Simulation summary

Within EAM (force field), cubic TiMoCoPt (F-43m) (remark: not the ground state) is found to have a volume of 15.0 Å³ per atom.
cubic molybdenum monocarbide (F-43m) was studied in LDA+SOC, where its volume equals 12.3 Å³ per atom.
When CuCl (P63mc) is measured, the volume is 21.25 Å³/atom (diffraction). β-cuprous chloride was studied in PBE+D3(BJ)+U, where its volume equals 19.2 Å³ per atom.
Within MACE-MPA-0 (machine-learned potential), Cs4BiTaCl12 (R-3m) (remark: doubtful: it relaxed to a cell whose proportions differ from the given one's by over 8%) is found to have a volume of 40.8 Å³ per atom.